DFT results

We ran PBE on monoclinic In₆AlGaTe₇S in #8 (remark: doubtful) and found that its atomic volume is 31.5 Å³ per atom.

We ran MACE-MPA-0+D3(BJ) (machine-learned potential) on monoclinic ordered SnS₀.₅Se₁.₅ in #6 and found that its atomic volume is 24.8 Å³ per atom.

When ZrTiCl8 in P2 is calculated with LDA, the atomic volume is 23.3 Å³ per atom.

When rhombohedral RuNi intermetallic in #166 is calculated with SevenNet-0 (machine-learned potential), the atomic volume is 12.6 Å³ per atom.

We ran MACE-MPA-0 (machine-learned potential) on monoclinic Cu₃AlIn₂O₆ (copper aluminum indium oxide) in #12 and found that its atomic volume is 12.9 Å³ per atom.

When monoclinic WSeTe in #6 is calculated with r2SCAN+D3(BJ), the atomic volume is 23.2 Å³ per atom.

We ran PBEsol on monoclinic Y₂GeSiO₇ in #8 and found that its atomic volume is 13.5 Å³ per atom.

We ran MACE-MPA-0 (machine-learned potential) on rhombohedral InCu₃O₂ (indium copper oxide) in #166 and found that its atomic volume is 16.0 Å³ per atom.

When monoclinic K₂Ag₂SiGeO₆ in #5 is calculated with PBEsol+D3, the atomic volume is 14.1 Å³ per atom.

We ran PET-MAD-S 1.6 (machine-learned potential) on tetragonal Mg₂CuAuSn₂ intermetallic in #115 and found that its atomic volume is 21.0 Å³ per atom.

When BaSrTi2O6 in R3m is calculated with rigid-ion Morse (force field) (remark: doubtful), the atomic volume is 12.5 Å³ per atom.

We ran PBEsol on CsK3Ag2Bi2 in Pm and found that its atomic volume is 36.4 Å³ per atom.

When GeHf2SnSi2N8 in Pm is calculated with PET-OMat-S (machine-learned potential), the atomic volume is 14.0 Å³ per atom.

Experimentally, MnAlGe (P4/nmm) has a volume of 15.15 Å³/atom (diffraction). When Cu2Sb-type MnAlGe in P4/nmm is calculated with PBEsol, the atomic volume is 14.5 Å³ per atom.

When monoclinic HfZrSSe₃ in #12 is calculated with rev-vdW-DF2, the atomic volume is 24.3 Å³ per atom.

We ran PBE on tetragonal CaMn₂Pb₂ intermetallic in #139 (remark: not the ground state) and found that its atomic volume is 25.5 Å³ per atom.

We ran GFN1-xTB (tight binding) on monoclinic ordered Al₀.₂₅Ga₀.₇₅N in #8 and found that its atomic volume is 12.8 Å³ per atom.

As measured, C (Fd-3m) has a volume of 5.67 Å³/atom (323 K, diffraction). We ran PBEsol on C in Fd-3m and found that its atomic volume is 5.6 Å³ per atom.

When SiO2 (P6422) is measured, the volume is 13.23 Å³/atom (diffraction). We ran SevenNet-l3i5 (machine-learned potential) on high quartz (silicon(IV) oxide) and found that its atomic volume is 14.0 Å³ per atom.

Measurements on Sn4As3 (R-3m) find a volume of 24.76 Å³/atom (diffraction). We ran PET-MAD-S 1.6 (machine-learned potential) on Sn4As3 in R-3m and found that its atomic volume is 25.6 Å³ per atom.

In the lab, In2PO5 (P-1) shows a volume of 12.28 Å³/atom (diffraction). We ran LDA on triclinic In₂PO₅ in #2 and found that its atomic volume is 12.1 Å³ per atom.

When InAlPSb in P3m1 is calculated with LDA, the atomic volume is 26.4 Å³ per atom.

In experiments on Cs6InAs3 (P21/m), the volume is 39.83 Å³/atom (diffraction). We ran PBE on monoclinic Cs₆InAs₃ (cesium indium arsenide) in #11 and found that its atomic volume is 42.8 Å³ per atom.

We ran PBEsol on monoclinic Ge₃Sn₂SiN₈ in #6 and found that its atomic volume is 13.3 Å³ per atom.

We ran rev-vdW-DF2 on orthorhombic ordered W₀.₅Mo₀.₅O₃ in #26 and found that its atomic volume is 12.7 Å³ per atom.

When AuGaTe2 in R3m is calculated with PET-OMat-S (machine-learned potential), the atomic volume is 31.9 Å³ per atom.

In the lab, NiAl (Pm-3m) shows a volume of 11.96 Å³/atom (diffraction). We ran PBEsol on NiAl in R-3m and found that its atomic volume is 11.7 Å³ per atom.

Experimentally, LaRu3Si2 (P63/m) has a volume of 16.55 Å³/atom (diffraction). We ran PET-OMAD-S (machine-learned potential) on LaRu3Si2 in P6/mmm and found that its atomic volume is 16.3 Å³ per atom.

We ran LDA on Pb2SSe in R3m and found that its atomic volume is 26.3 Å³ per atom.

When InGaS3 in R3c is calculated with PBE, the atomic volume is 20.8 Å³ per atom.

When trigonal InGaAl₂P₄ (indium gallium aluminum phosphide) in #156 is calculated with SevenNet-0 (machine-learned potential), the atomic volume is 22.1 Å³ per atom.

When FeCu in P4/mmm is calculated with PET-OMat-S (machine-learned potential), the atomic volume is 11.8 Å³ per atom.